Calculated properties

| Compound | Symmetry | Case | experiment | Method | Volume [Å³ per atom] |
|---|---|---|---|---|---|
| O4 Ta1 Ti1 | P$\bar{4}$m2 | pressure: 12 GPa | - | PET-OMat-S (machine-learned potential) | 10 |
| Te1 Zn1 | - | - | volume = 28.08 Å³/atom (diffraction) | AM05 | 28 |
| Mn | Im$\bar{3}$m | - | Mn (I-43m): volume = 12.21 Å³/atom (298 K, diffraction) | rev-vdW-DF2 | 11 |
| Br1 F5 Li6 | P2/m | pressure: 4 GPa | - | PBE | 10 |
| W3Mo2 | Fmmm | -2% biaxial strain in the (001) plane | - | PBE | 16 |
| Sb2Se5 | P21/c | - | - | r2SCAN | 34 |
| Ge2 Ni1 Si1 Sr2 | Fddd | - | - | PBE | 23 |
| Ag2 Ni1 Sn1 | P4/nmm | -3% (001) biaxial strain | - | PBEsol | 16 |
| CdCl2 | R-3m | - | volume = 24.94 Å³/atom (diffraction) | PET-OMat-S+D3(BJ) (machine-learned potential) | 25 |
| Mo1 Se4 Sn1 | P2/m | - | - | rev-vdW-DF2 | 23 |
| body-centered cubic Zr | - | - | volume = 23.72 Å³/atom (diffraction) | LDA | 21 |
| Al1 As5 Ga2 In2 | R3m | R3m-ordered, unlike-pair fraction 14% | - | PBEsol | 25 |
| face-centered cubic Ti | - | - | Ti (P63/mmc): volume = 17.66 Å³/atom (diffraction) | PBEsol | 17 |
| Li4AgCuSb2 | R3m | - | - | PBE | 17 |
| As3 Ga5 Sb2 | C2 | - | - | PET-OMAD-S+D3(BJ) (machine-learned potential) | 24 |
| C3 Si7 | R3m | -1.5% (0001) biaxial strain | - | MEAM (force field) | 14 |